PBEsol predicts that B1 rubidium iodide (under 1 GPa) has a hole mass (harmonic mean over directions) of 0.936 m_e, a shear modulus (Hill average) of 5.93 GPa, a Young's modulus (Hill average) of 15.84 GPa, an elastic constant C11 of 40.25 GPa and an elastic constant C12 of 3.85 GPa. In the lab, RbI (Fm-3m) at ambient pressure shows a C12 of 3.4 GPa. In the lab, RbI (NaCl structure, Fm-3m) at ambient pressure shows a Young's modulus of 13.04 GPa (polycrystal, 298 K, Voigt-Reuss-Hill average of single-crystal constants, from single-crystal elastic constants). In the lab, RbI (rock salt, Fm-3m) at ambient pressure shows a shear modulus of 4.99 GPa (295 K, Hill average of measured single-crystal constants, ultrasonic pulse). In the lab, RbI (rock-salt, Fm-3m) at ambient pressure shows a C11 of 25.4 GPa.
LDA gives trigonal AlYN₂ (space group P3m1) a volume of 13.8 Å³ per atom.
PET-OMAD-S (machine-learned potential) predicts that B1 calcia (under 16 GPa) (remark: without LO-TO splitting) has a top optical phonon of 351 cm⁻¹. Experiment gives CaO (Fm-3m) at ambient pressure a highest zone-centre phonon of 295 cm⁻¹ (infrared dielectric response).
PET-OMat-S (machine-learned potential) predicts that Al3AsSb2 (space group I-4m2) has a bulk modulus of 54 GPa.
GW (G0W0 from PBE) predicts that cubic BAs (space group F-43m) (+2.4% biaxial strain in the (001) plane) has a computed smallest direct gap of 3.682 eV. Measurements on unstrained BAs (F-43m) find a smallest direct gap of 4.12 eV (298 K, ellipsometry).
SevenNet-l3i5 (machine-learned potential) gives RhCuAl4 (space group I422) a lowest optical phonon at the zone centre (negative if imaginary) of 115.7 cm⁻¹.
PBE predicts that 1T-lithium titanium disulfide has a volume of 16.0 Å³ per atom. Measurements on it find a volume of 16.03 Å³/atom (diffraction).
HSE06+D3(BJ) predicts that antifluorite disodium selenide (+1.5% [001] uniaxial strain) has a computed smallest direct gap of 2.994 eV.
PBEsol predicts that VNbCN (space group R3m) has a resistivity at 300 K of 51.8 μΩ cm.
PET-MAD-S 1.6 (machine-learned potential) gives β-elemental tin (space group I4₁/amd) (under 4 GPa) a volume of 25.7 Å³ per atom. Measurements on Sn (I41/amd) at ambient pressure find a volume of 27.05 Å³/atom (diffraction).
Stillinger-Weber (force field) predicts that zinc-blende ZnSe ((001)-plane biaxial strain: -2.4%) has a volume of 22.2 Å³ per atom. As measured, unstrained ZnSe (F-43m) has a volume of 22.55 Å³/atom (diffraction).
LDA gives trigonal AlAg (space group P3̄m1) a mean Fermi velocity of 8.525 10⁵ m/s.